DFT results

With r2SCANh, we obtain for layered perovskite Sr$_2$Nb$_2$O$_7$ (Cmc2$_1$, no. 36) an electronic permittivity of 4.15, a lowest optical vibration at Γ of 50 cm⁻¹ and a highest vibration at Γ, with the longitudinal shift of 885 cm⁻¹.
Calculations on the gold vanadium oxide Au$_2$V$_2$O$_7$ (C2/c, no. 15) with r2SCAN+U yield a formation energy of -1.4 eV/atom.
Calculations on intermetallic YTa$_2$Ga$_4$ (I4/mmm, no. 139) with r²SCAN yield a net magnetic moment of 0.0 μB/atom.
With r2SCAN+rVV10, we obtain for the (001) surface of BaAg6Ge2 (P4/mmm) a surface energy of 1.0 J/m2.
Experimentally, CaMn2O4 (Pbcm) has a volume of 10.89 Å³/atom (293 K, diffraction). Calculations on the calcium manganese oxide CaMn$_2$O$_4$ (Pbcn, no. 60) with r2SCAN+U yield a volume of 12 Å³/atom.
With r2SCAN+U, we obtain for FeVMoO7 (P-1) a lowest optical vibration of 53 cm⁻¹.
With r2SCAN+U+rVV10, we obtain for the niobium vanadium oxide NbVO$_5$ (P4/n, no. 85) a shear modulus of 51 GPa and a Young's modulus of 114 GPa.
Calculations on the (210) intermetallic Y$_2$InGa$_2$ surface (P4/mbm, no. 127) with r²SCAN yield a surface energy of 1.2 J/m2.
Calculations on the scandium platinum gallium germanide Sc$_2$Pt$_4$GaGe (Amm2, no. 38) with r²SCAN yield a redness a* less yellowness b* of -3.9.
With r2SCAN+U, we obtain for the manganese iron niobium oxide MnFe$_3$Nb$_8$O$_{24}$ (P2, no. 3) a lowest optical vibration of 69 cm⁻¹.
With r2SCANh, we obtain for the cadmium indium aluminum selenide CdInAlSe$_4$ (I-4, no. 82) an electronic permittivity of 5.70, a lowest optical vibration at Γ of 63 cm⁻¹ and a highest vibration at Γ, with the longitudinal shift of 387 cm⁻¹.
Calculations on CuIn$_3$P$_2$Te$_2$ (P-4m2, no. 115) with Boltzmann equation in r2SCAN yield a share of the lattice thermal conductivity that is tunnelling between modes at 300 K by the Boltzmann equation in r2SCAN of 0.41 %, a ratio of the best direction's lattice thermal conductivity to the worst's at 300 K by the Boltzmann equation in r2SCAN of 1.66, a lattice thermal conductivity in its worst direction at 300 K by the Boltzmann equation in r2SCAN of 7.83 W/(m K), a mean width of the phonons, as a share of their frequency, at 300 K by the Boltzmann equation in r2SCAN of 0.73 % and a mean lattice thermal conductivity in r2SCAN at 300 K of 11.3 W/(m K).
Calculations on the lithium copper germanide LiCu$_2$Ge (Fm-3m, no. 225) with r2SCAN, for the best-conducting or the mean polarisation yield an energy of the lowest plasmon for the best-conducting or the mean polarisation of 2.12 eV.
With r2SCAN, quasi-harmonic to first order, we obtain for Magnéli phase V$_8$O$_{15}$ a mean linear thermal expansion at 300 K by r2SCAN of 7.1 10⁻⁶/K, a mean linear thermal expansion from 300 to 1000 K by r2SCAN of 8.2 10⁻⁶/K, a mean Grüneisen parameter at 300 K by r2SCAN of 1.34 and a thermal pressure coefficient at 300 K by r2SCAN of 4.35 MPa/K.
With HSE, we obtain for the strontium bismuth oxide SrBiO$_3$ (P2$_1$/c, no. 14) a net magnetic moment of 0.0 μB/atom.
Calculations on the scandium aluminum oxide Sc$_6$Al$_2$O (Fm-3m, no. 225) with r2SCAN, quasi-harmonic to first order yield a mean linear thermal expansion at 300 K by r2SCAN of 11.0 10⁻⁶/K, a mean linear thermal expansion from 300 to 1000 K by r2SCAN of 12.0 10⁻⁶/K, a mean Grüneisen parameter at 300 K by r2SCAN of 1.35 and a thermal pressure coefficient at 300 K by r2SCAN of 2.72 MPa/K.